PBEsol predicts that ZrPb (Pm-3m) (on the lattice of LiPb) has a density of states within about 0.2 eV of the Fermi energy of 1.343 states/eV per atom.

r²SCAN predicts that PdPt2NiSi4 (Pm) (P = 4 GPa) has a longest Pt–X distance (X = first-shell neighbor) of 2.896 angstrom and a ΔV/V_0 of -2.080 %.

PET-MAD-S 1.6 (machine-learned potential) predicts that ordered Sn0.25Ge0.5Si0.25 (Cm) (Cm-ordered, unlike-pair fraction 50%) has an E_rel (reference: Cm ordering, 62% unlike pairs) of 12.04 meV per atom.

PBE+D3 predicts that BiTeCl (P63mc) (+0.8% biaxial strain in the (0001) plane) has a theoretical VBM–CBM gap of 1.2 eV. In the lab, unstrained BiTeCl (polar hexagonal layered, P63mc) shows a band gap of 0.7 eV (optical spectroscopy).

r2SCAN+D3(BJ) gives GaAlNP (Pmm2) ((001) biaxial strain, ε = +1%) a theoretical VBM–CBM gap of 0.2 eV.

LDA gives NiAs-type AlAs (P63/mmc) a density of states within about 0.2 eV of the Fermi energy of 0.198 states/eV per atom, a ⟨v_F⟩ of 6.616 10⁵ m/s and an energy relative to wurtzite of 180.8 meV per atom.

PBE predicts that NiAgCu2 (P2/m) has an a-axis lattice constant of 4.526 angstrom, a lattice parameter b of 2.701 angstrom, a unit cell dimension c of 4.548 angstrom, a density of 9.248 g/cm³, a mean nearest-neighbour distance of 2.635 angstrom and a β angle of the conventional unit cell of 108.5 degrees.

PBE gives Co2Ag2Al3 (Cm) (+2% uniaxial strain along [001], other dimensions held) a density of states within about 0.2 eV of the Fermi energy of 0.498 states/eV per atom, a strain energy of 2.715 meV per atom and a uniaxial stress (tension positive) of 2.986 GPa.

vdW-DF-C09 gives an atomically thin sheet of ZrSSe (biaxially strained in plane by +0.8%) (remark: doubtful) an electron affinity χ of 5.1 eV.

LDA gives an atomically thin sheet of ordered In0.5Ga0.5S (lattice parameters set to InGaSe2 values) (remark: without LO-TO splitting) a maximum zone-center phonon frequency (no LO-TO splitting) of 302 cm-1.

PBE gives ordered In0.5Ga0.5N (R-3m) (remark: without LO-TO splitting) a maximum zone-center phonon frequency (no LO-TO splitting) of 539 cm-1.

PBE gives ordered Ge0.2Si0.8C (Cm) a min. Si–1NN distance of 1.885 angstrom and a longest Si–X distance (X = first-shell neighbor) of 1.908 angstrom.

PBE gives In2Al8P5Sb5 (Cm) (+4.5% uniaxial strain along [010], other dimensions held) a conduction-band effective mass of 0.10 m_0.

PET-MAD-S 1.6 (machine-learned potential) predicts that ordered Hf0.75Zr0.25O2 (Pmm2) (-1% [001] uniaxial strain) has a strain energy of 1.047 meV per atom and a uniaxial stress (tension positive) of -3.102 GPa.

SevenNet-0+D3(BJ) (machine-learned potential) gives RbGa3 (I-4m2) ((100) biaxial strain, ε = +2.4%) an atomic volume of 25 Å³/atom.

SevenNet-0 (machine-learned potential) gives ordered MgGe0.5Si0.5O3 (Cc) (remark: without LO-TO splitting) a maximum zone-center phonon frequency (no LO-TO splitting) of 987 cm-1.